Formula; Space group; System; Theory; Result; observed
A15 Zr3Sn; Pm-3n; (111) surface; r2SCAN; work function 3.58 eV; -
Ba₃(AsO₄)₂; No. 166; -; Boltzmann equation in r2SCAN; "share of the lattice thermal conductivity that is tunnelling between modes in r2SCAN at 300 K 18.32 %; ratio of the best direction's lattice thermal conductivity to the worst's at 300 K by the Boltzmann equation in r2SCAN 1.25; lattice thermal conductivity in its worst direction at 300 K by the Boltzmann equation in r2SCAN 1.37 W/(m K); mean width of the phonons, as a share of their frequency, in r2SCAN at 300 K 4.5 %; mean lattice thermal conductivity at 300 K by the Boltzmann equation in r2SCAN 1.48 W/(m K)"; -
breithauptite (NiSb); P63/mmc; -; r2SCAN, quasi-harmonic to first order; "mean linear thermal expansion at 300 K by r2SCAN 13.1 10⁻⁶/K; mean linear thermal expansion from 300 to 1000 K by r2SCAN 13.8 10⁻⁶/K; mean Grüneisen parameter at 300 K by r2SCAN 2.04; thermal pressure coefficient at 300 K by r2SCAN 4.75 MPa/K"; -
intermetallic Mg₈Ru; No. 139; -; r2SCAN; bulk modulus 48 GPa; -
Heusler Co₂NbSn; -; -; r2SCAN; volume 14.6 Å³ per atom; volume 14.56 Å³/atom (diffraction)
gallium telluride (Ga₄Te); No. 87; (211) surface plane; PBEsol; work function 4.24 eV; -
intermetallic TiWTc (010) surface; No. 63; -; r2SCAN; surface energy 2.89 J/m²; -
CdSnP₂ chalcopyrite; -; temperature: 300, mass of: P, mass: 74.9; Boltzmann equation in r2SCAN+rVV10, with P's mass set to 74.9; "mean lattice thermal conductivity at 300 K by the Boltzmann equation in r2SCAN, with one element's mass changed 12.44 W/(m K); lattice thermal conductivity in its best direction at 300 K by the Boltzmann equation in r2SCAN, with one element's mass changed 12.60 W/(m K); lattice thermal conductivity in its worst direction at 300 K by the Boltzmann equation in r2SCAN, with one element's mass changed 12.36 W/(m K); ratio of the best direction's lattice thermal conductivity to the worst's at 300 K by the Boltzmann equation in r2SCAN, with one element's mass changed 1.02; mean lattice thermal conductivity with one isotope of each element at 300 K by the Boltzmann equation in r2SCAN, with one element's mass changed 12.63 W/(m K); mean width of the phonons, as a share of their frequency, at 300 K by the Boltzmann equation in r2SCAN, with one element's mass changed 1.22 %"; -
lanthanum palladium oxide (La₂Pd₂O₇); No. 227; (211) surface plane; r2SCAN+rVV10; work function 4.99 eV; -
YInS3; P212121; -; r2SCAN; bulk modulus 77 GPa; -
Ca₂SnSiAs₄; No. 82; -; HSEsol; net magnetic moment 0.00 μB per atom; -
ZrTe2; P-3m1; -; r2SCAN; "root-mean-square Fermi velocity 4.95 10⁵ m/s; plasma frequency along a 2.64 eV; plasma frequency along b 2.64 eV; plasma frequency along c 1.53 eV"; -